Computed values

Formula, Symmetry, Case, Functional, Remark, Result, measured
Al2CuRuNi2, P-4m2, external pressure of 20 GPa, DFT-PBEsol, -, change in volume -10.64 %, -
NiCoSi2, Pmm2, +1.5% [001]/[010] shear strain, DFT-r2SCAN, -, density of states within about 0.2 eV of the Fermi level 0.245 states/eV per atom; mean Fermi velocity 5.176 10⁵ m/s; spin polarisation near the Fermi level -30.19 %; largest spin moment on one atom 0.555 μB, -
ordered PbSe0.125Te0.875, C2/m, -0.8% [010] uniaxial strain, PET-MAD-S 1.6 (machine-learned potential), -, "energy relative to the unstrained cell 0.235 meV/atom; uniaxial stress, positive in tension -0.271 GPa", -
In2AgLiSe4, I-4, -, PET-OMAD-S (machine-learned potential), -, energy of formation -0.60 eV/atom, -
Fe2Cr, Fmmm, (001)-plane biaxial strain: -0.5%, MEAM (force field), -, volume 11.7 Å³/atom, -
MgHfO3, R3c, -, MACE-MPA-0 (machine-learned potential), -, volume 11.7 Å³/atom, -
Ti2BiNaO6, R3, -, r2SCAN0, -, calculated smallest direct gap 5.255 eV, "Bi0.5Na0.5TiO3 (rhombohedral perovskite, R3c): band gap 3.3 eV"
rhombohedral Cr2Se3, R-3, -, DFT-PBE, doubtful, density of states within about 0.2 eV of the Fermi level 0.153 states/eV per atom; spin polarisation near the Fermi level 98.97 %, -
AlSb, -, "+2.4% biaxial strain parallel to (111), zero out-of-plane strain", DFT-PBE, doubtful, mean electron mass 0.06 m_e, unstrained AlSb (F-43m): electron mass 0.39 m_e (300 K)
In3PSb2, I-4m2, +1.5% biaxial strain in the (001) plane, DFT-PBE, -, strain normal to the (001) plane -1.585 %, -
Al3GaIn2P6, Cm, -, DFT-PBE, -, mean electron mass 0.18 m_e, -
InB3N2As2, Pmm2, -, rev-vdW-DF2, -, volume 14.6 Å³/atom, -
MnKPO4, P-1, -, DFT-r2SCAN, -, net moment 0.00 μB/atom, -
AlSc2YN4, I4/mmm, -1.2% [001] uniaxial strain, PET-MAD-S 1.6 (machine-learned potential), -, "energy relative to the unstrained cell 2.210 meV/atom; uniaxial stress, positive in tension -5.089 GPa", -
NiCoFe, Imm2, -, DFT-PBEsol, -, "density of states within about 0.2 eV of the Fermi level 1.133 states/eV per atom; mean Fermi velocity 2.440 10⁵ m/s; spin polarisation near the Fermi level -68.09 %; largest spin moment on one atom 2.505 μB; Drude plasma energy (mean over directions) 5.785 eV; resistivity times mean free path, ρλ (mean over directions) 6.862 10⁻¹⁶ Ω m²", -
B3P2As, I-4m2, +0.5% uniaxial strain along [100], GFN1-xTB (tight binding), -, "hole mass (harmonic mean over directions) 0.222 m_e; energy relative to the unstrained cell 0.312 meV/atom; uniaxial stress, positive in tension 1.603 GPa", -
Cr, Im-3m, -, AM05, -, volume 11.1 Å³/atom, volume 11.99 Å³/atom (diffraction)
Sr2HfSnO6, I4/m, -, r2SCAN+rVV10, doubtful: it includes the strain energy of another functional's geometry, energy of formation -3.23 eV/atom, -
ordered Ge0.75Si0.25O2, Cmmm, -, DFT-PBE, -, calculated band gap 2.25 eV, -
TiSeTe, -, freestanding sheet, DFT-PBE, doubtful, work function 4.82 eV, -
HfSiO4, Cmmm, external pressure of 3 GPa, PBE0@PBE, -, calculated band gap 4.52 eV, HfSiO4 (amorphous) at ambient pressure: band gap 6.0 eV
ordered PbZr0.5Ti0.5O3, P4/mmm, external pressure of 12 GPa, HSE03, -, calculated band gap 2.62 eV, -
tetragonal SrSi2, -, -2.4% [001] uniaxial strain, DFT-PBE, -, "density of states within about 0.2 eV of the Fermi level 0.310 states/eV per atom; energy relative to the unstrained cell 5.745 meV/atom; uniaxial stress, positive in tension -3.430 GPa", -
PtCrAs, P-62m, -, AM05, -, largest spin moment on one atom 3.174 μB, -
Ca2Hg2CTe, P-6, -, PET-OMat-S (machine-learned potential), -, volume 24.5 Å³/atom, -
GdTeO3F, P-1, -, PBE+U, -, net moment 1.17 μB/atom, -
Pb3Se2Te, C2/m, "ordered, space group C2/m", DFT-PBE, -, lattice constant a 7.745 Å; lattice constant b 13.43 Å; lattice constant c 7.747 Å; density 7.937 g/cm³; mean distance to the nearest neighbour 3.120 Å; β of the conventional cell 109.5 °, -
ordered In0.2Al0.8P, R3m, -, DFT-HSE06, -, calculated smallest direct gap 2.758 eV, -
WO3, P-42_1m, +0.5% [110] uniaxial strain, DFT-PBEsol, -, lowest optical phonon at the zone centre (negative if imaginary) 15.97 cm⁻¹, -
orthorhombic ZnCu2SiS4, -, (001)-plane biaxial strain: -3.6%, DFT-PBEsol, -, calculated smallest direct gap 1.488 eV, "unstrained ZnCu2SiS4 (wurtz-stannite, Pmn21): smallest direct gap 3.32 eV (300 K)"
V2Ti2CN, I-4m2, -, DFT-PBE, -, density of states within about 0.2 eV of the Fermi level 0.603 states/eV per atom, -
NaAu2, Fd-3m, -, DFT-PBEsol, -, volume 20.1 Å³/atom, volume 20.16 Å³/atom (diffraction)